We ran DFT-r2SCAN on ZrNbAg12Sb2 (space group I4/mmm) (on the lattice of ZrNbPd12Sb2) and found that its density of electronic states g(E) within roughly 0.4 eV on either side of the Fermi level is 0.567 states/eV per atom, its Hill-averaged shear modulus G_H is 36.55 GPa, its E_Hill is 103.9 GPa, its C11 is 233.4 GPa, its C12 is 216.2 GPa and its C13 is 202.9 GPa.
When monoclinic C5FeSe5 (space group C2/c, monoclinic) is calculated with DFT-r2SCAN, the electron effective mass is 2.92 m₀.
We ran TM on tetragonal Cd5S4Se (space group I4/m, tetragonal) (-1% strain applied along the [001] axis) and found that its average volume per atom is 20.4 Å³ per atom.
We ran r2SCAN+D3(BJ) on monoclinic C28H22O2S4 (space group P2_1/c, monoclinic) and found that its maximum first-shell H–neighbour separation r_max is 1.091 Å.
As measured, unstrained VB (Cmcm) has a band gap of 0 eV (metallic, no gap). When CrB-type VB (-2.25% strain along [100], no Poisson relaxation) is calculated with PBEsol+DMFT, the theoretical bandgap is 0.00 eV.
We ran SevenNet-l3i5 (machine-learned potential) on orthorhombic TiCr2NbO8 (space group C222, orthorhombic) and found that its average volume per atom is 12.0 Å³ per atom.
We ran BEEF-vdW on orthorhombic MnFe2Pb3 (space group Cmmm, orthorhombic) and found that its ΔH_f is 0.35 eV atom⁻¹.
When monoclinic Au3Sc3S3Te2Se (space group Cm, monoclinic) is calculated with DFT-r2SCAN, the electron effective mass is 0.51 m₀.
When tetragonal La5TiSe4 (space group I4/m, tetragonal) is calculated with DFT-PBEsol, the average volume per atom is 27.8 Å³ per atom.
We ran DFT-PBEsol on Ga5Al2Sb7 (space group I-4m2) (+2.4% uniaxial strain along [001], other dimensions held) and found that its theoretical minimum direct band gap is 0.156 eV.
We ran DFT (LDA) on C4H6 (space group C2/m) (remark: doubtful) and found that its harmonic mean of the directional hole effective masses is 1.101 m₀.
When ZrVS3Se (space group Pm) (-1.5% uniaxial strain along [010]) is calculated with vdW-DF, the magnetization M is 0.17 μB per atom.
Experiment gives CH7N7O4 (Pc) a volume of 9.59 Å³/atom (293 K, diffraction). We ran HSE06+D3 on monoclinic CH7N7O4 (space group Pc, monoclinic) and found that its average volume per atom is 9.1 Å³ per atom.
We ran DFT-HSE06 on cubic NaBa2O6At (space group Fm-3m, cubic) (-1.2% strain applied along the [001] axis) and found that its D_calc is 6.578 g/cc, its average distance from each atom to its closest neighbor is 2.195 Å, its distance from oxygen to the closest atom in its first coordination shell is 1.955 Å, its maximum first-shell O–neighbour separation r_max is 1.964 Å and its average strain perpendicular to the loading direction is 0.303 %.
We ran MACE-MPA-0 (machine-learned potential) on trigonal TiW2CrCo8 (space group P3m1, trigonal) and found that its Hill-averaged shear modulus G_H is 85.31 GPa, its E_Hill is 223.7 GPa, its C11 is 331.2 GPa, its C12 is 143.0 GPa, its C13 is 130.1 GPa and its C33 is 307.4 GPa.
When alpha-Na2UO4 ([100]–[010] shear strain: +3%) is calculated with DD-RSH-CAM, the theoretical minimum direct band gap is 6.049 eV.